{"compound": "Ni3Sn", "space_group": "Fm-3m", "method": "DFT-PBE", "ΔEf [eV/atom]": -0.1, "expt.": "Ni3Sn (P63/mmc): formation enthalpy = -97.3 kJ/mol (298 K)"}
{"compound": "B2 N1 P1", "space_group": "P-6m2", "system": "under 1 GPa", "method": "DFT-HSE06", "calculated bandgap [eV]": 0.8}
{"compound": "C1 Si3", "space_group": "P3m1", "system": "+1.2% uniaxial deformation along [0001]", "method": "GFN1-xTB (tight binding)", "atomic volume [Å^3/atom]": 16}
{"compound": "Pb1 Si5 Sn2", "space_group": "Pm", "method": "DFT-r2SCAN", "remark": "doubtful: it includes the strain energy of another functional's geometry", "ΔEf [eV/atom]": 0.2}
{"compound": "Ag1 Br2 Cu1", "space_group": "R3m", "system": "uniaxially strained by +2.25% along [0001], zero transverse strain", "method": "revPBE", "remark": "doubtful", "direction-averaged hole mass mh (harmonic mean) [m₀]": 0.969}
{"compound": "ordered AlP0.5As0.5", "space_group": "P-4m2", "method": "GFN1-xTB (tight binding)", "Voigt–Reuss–Hill shear modulus [GPa]": 33.47, "Young's modulus (Voigt–Reuss–Hill average) [GPa]": 86.43, "elastic stiffness c11 [GPa]": 122.2, "elastic stiffness c12 [GPa]": 31.28, "elastic stiffness c13 [GPa]": 54.04, "elastic stiffness c33 [GPa]": 97.67}
{"compound": "YAlAs2", "space_group": "P4/mmm", "system": "on the lattice of ScAlAs2", "method": "WC", "remark": "doubtful", "D(E) averaged from about 0.2 eV below to about 0.2 eV above EF [states/eV per atom]": 0.209}
{"compound": "InHg3O2", "space_group": "Pmma", "method": "DFT-PBE", "atomic volume [Å^3/atom]": 23}
{"compound": "Al3 N8 Nb3", "space_group": "R-3m", "method": "DFT-PBE", "density [g/cm³]": 5.087, "mean distance to the closest neighbouring atom [Å]": 1.985, "lattice parameter along the a axis [Å]": 6.013, "c [Å]": 14.75, "first-shell ⟨d⟩ at the Nb site [Å]": 2.013}
{"compound": "Ge2 Pt2 Th1", "space_group": "P4/nmm", "method": "PET-OMat-S (machine-learned potential)", "ΔEf [eV/atom]": -0.9}
{"compound": "NaLiMn2S4", "space_group": "Pm", "method": "DFT-PBEsol", "remark": "doubtful: it includes the strain energy of another functional's geometry", "ΔEf [eV/atom]": -0.6}
{"compound": "O2 Ti1", "space_group": "Fd-3m", "method": "DFT-PBEsol", "static k value": 7, "expt.": "O2 Ti1 (rutile, P42/mnm): static permittivity = 100 (298 K)"}
{"compound": "ordered Ta0.25Nb0.75As0.5P0.5", "space_group": "Pmm2", "system": "under biaxial strain of -2.4% in the (001) plane", "method": "PET-MAD-S 1.6 (machine-learned potential)", "atomic volume [Å^3/atom]": 16}
{"compound": "bismoclite (BiOCl)", "system": "under 8 GPa", "method": "PET-OMat-S+D3(BJ) (machine-learned potential)", "remark": "without LO-TO splitting", "top zone-centre optical mode [cm-1]": 506}
{"compound": "L10 FeNi", "system": "-2% uniaxial deformation along [110]", "method": "DFT-PBEsol", "calculated bandgap [eV]": 0.0}
{"compound": "ZnSiN2", "space_group": "P-6m2", "system": "at 2 GPa", "method": "rev-vdW-DF2", "calculated bandgap [eV]": 0.0}
{"compound": "C1 Cr1 N1 Nb1", "space_group": "R3m", "method": "DFT-PBE", "ωp ∥ c [eV]": 3.129, "bulk resistivity × MFP, directional mean [10⁻¹⁶ Ω m²]": 14.99, "ρλ figure of merit for basal-plane transport [10⁻¹⁶ Ω m²]": 12.56, "c-axis resistivity scaling figure of merit (ρ0λ) [10⁻¹⁶ Ω m²]": 24.45}
{"compound": "Al6 Mg4 O12 S1", "space_group": "I-43m", "system": "cell parameters taken from Cd4Al6O12S", "method": "PBE0@PBE", "calculated bandgap [eV]": 5.0}
{"compound": "CaZnO2", "space_group": "R3m", "system": "R3m order with 38% unlike pairs", "method": "DFT (LDA)", "electron effective mass m* [m₀]": 0.38}
{"compound": "Cu2 O1", "space_group": "Pn-3m", "method": "PET-OMat-S (machine-learned potential)", "remark": "without LO-TO splitting", "top zone-centre optical mode [cm-1]": 618, "expt.": "highest zone-centre phonon = 605 cm⁻¹ (cuprite, single crystal, infrared reflectance with Kramers-Kronig transformation)"}
{"compound": "ordered Al0.625Ga0.375Te0.5Se0.5", "system": "nanosheet, -1.6% in-plane biaxial strain", "method": "DFT-PBEsol", "E(ε) − E(0) [meV/atom]": 4.867, "average in-plane stress (tensile positive) [N/m]": -1.412}
{"compound": "thiospinel MgCr2S4", "system": "under 5 GPa", "method": "DFT (LDA)", "magnetic moment per atom [Bohr magnetons per atom]": 0.9}
{"compound": "1T-TiSe2", "space_group": "P-3m1", "system": "at 4.5 GPa", "method": "GFN1-xTB (tight binding)", "remark": "doubtful: it relaxed to a cell whose proportions differ from the given one's by over 8%; without LO-TO splitting", "top zone-centre optical mode [cm-1]": 276}
{"compound": "WVN2", "space_group": "P3m1", "method": "DFT-PBEsol", "density of states at the Fermi energy [states/eV per atom]": 0.352}
{"compound": "ScAl3N4", "space_group": "Pm-3m", "system": "+3% uniaxial strain along [110], other dimensions held", "method": "DFT-PBEsol", "static k value": 43, "expt.": "Sc0.25Al0.75N (alloy, wurtzite, P63mc): static permittivity = 22 (film, along c, 300 K, capacitance-voltage)"}
{"compound": "O6 Pb1 Sr2 Zr1", "space_group": "Fm-3m", "method": "DFT-PBE", "remark": "doubtful: it includes the strain energy of another functional's geometry", "ΔEf [eV/atom]": -2.5}
{"compound": "Gd1 Lu1 O3", "space_group": "P3m1", "method": "SevenNet-0 (machine-learned potential)", "atomic volume [Å^3/atom]": 14}
{"compound": "C2 N3 Ti5", "space_group": "C2/m", "system": "under biaxial strain of +1.5% in the (001) plane", "method": "DFT-r2SCAN", "atomic volume [Å^3/atom]": 10}
{"compound": "Ga1 Li1 S2", "space_group": "P-3m1", "system": "under biaxial strain of +3% in the (0001) plane", "method": "DFT-PBEsol", "softest optical mode frequency at q = 0 (negative if unstable) [cm-1]": 125.8, "⟨ε∞⟩": 7.561, "directionally averaged long-wavelength refractive index": 2.750, "extraordinary minus ordinary refractive index": -0.278}
{"compound": "RbAgO", "space_group": "I4/mmm", "method": "PET-OMAD-S (machine-learned potential)", "atomic volume [Å^3/atom]": 24, "expt.": "volume = 23.74 Å³/atom (diffraction)"}
{"compound": "Cu1 Ga1 O2", "space_group": "P4mm", "method": "PBE+D3(BJ)", "atomic volume [Å^3/atom]": 12, "expt.": "Cu1 Ga1 O2 (R-3m): volume = 11.32 Å³/atom (diffraction)"}
{"compound": "Ga1 S2 Sc1 Se1", "space_group": "P2/m", "method": "DFT-PBEsol", "remark": "without LO-TO splitting", "top zone-centre optical mode [cm-1]": 362}